DFT results

With DFT-HSE06, we obtain for Ba$_3$Ge$_4$Te (R3c) a computed band gap of 1.7 eV.

Calculations on Bi$_2$K$_2$O$_{10}$Ti$_3$ (Aea2) with DFT-HSE06 yield a computed band gap of 4.1 eV.

Calculations on MgO$_6$PbTe (P321) with DFT-HSE06 yield a computed band gap of 2.1 eV.

With DD-RSH-CAM with spin-orbit coupling, we obtain for CaH$_{10}$Rb$_2$Si$_2$Zn$_2$ (P$\bar{1}$) a computed band gap of 4.9 eV.

With DFT-r2SCAN, we obtain for AlPd$_2$Zn (I4/mmm) a computed band gap of 0.0 eV.

With DFT-HSE06, we obtain for LaNb$_3$O$_9$ (Pnma) a computed band gap of 3.6 eV. Experimentally, LaNb3O9 (perovskite) has a band gap of 3.22 eV.

With HSEsol, we obtain for (NH4)3KSn4F12 (P1) a computed band gap of 4.6 eV.

With r²SCAN+rVV10, we obtain for LiZr2Bi3 (P-4m2) a computed band gap of 0.0 eV.

Calculations on Ba$_7$Cl$_2$F$_{12}$ (P$\bar{6}$) with DD-r²SCANH with spin-orbit coupling yield a computed band gap of 9.7 eV.

Calculations on Mg$_2$N$_3$Ta (P2$_1$/c) with DFT-PBEsol yield a computed band gap of 1.1 eV.

Calculations on NaSiTe$_2$ (P$\bar{4}$2$_1$c) with DFT-PBEsol yield a computed band gap of 1.4 eV.

With DFT-HSE06, we obtain for In$_{15}$O$_{48}$SiSrY$_{15}$ (P1) a computed band gap of 4.3 eV.

Calculations on BaLi$_2$Mg$_2$SiTe$_2$ (R$\bar{3}$m) with DD-r²SCANH with spin-orbit coupling yield a computed band gap of 1.2 eV.

Calculations on O$_4$RbRe (Pnma) with DFT-HSE06 yield a computed band gap of 6.0 eV.

Calculations on Ba2La6Ni8Sn15Sb (Pmm2) with DFT-r2SCAN yield a computed band gap of 0.0 eV.

Calculations on BaSnS2 (P21/c) with HSE06+D3 yield a computed band gap of 2.2 eV. In experiments on BaSnS2 (P21/c), the band gap is 2.4 eV (monoclinic).

With r²SCAN+rVV10, we obtain for Mg2SbI (I-42d) a computed band gap of 2.1 eV.

With DFT-HSE06, we obtain for InAsO4 (I-4) a computed band gap of 4.8 eV.

Calculations on CdS (R-3) with r²SCAN+rVV10 yield a computed band gap of 1.7 eV. When CdS (P63mc) is measured, the band gap is 2.42 eV.

With DFT-HSE06, we obtain for O$_{10}$Sn$_4$Ti (P$\bar{1}$) a computed band gap of 3.7 eV.

With r²SCAN+rVV10, we obtain for SiTe$_2$ (I$\bar{4}$3m) (spin-paired calculation) a computed band gap of 1.7 eV.

Calculations on ScSiSe (P4/nmm) with DFT-r2SCAN yield a computed band gap of 0.0 eV.

With DFT-HSE06, we obtain for CsMgScSe$_3$ (Cmcm) a computed band gap of 2.8 eV.

Calculations on Ba4PbAcIn2O10 (P4/mmm) with DFT-PBEsol yield a computed band gap of 0.0 eV.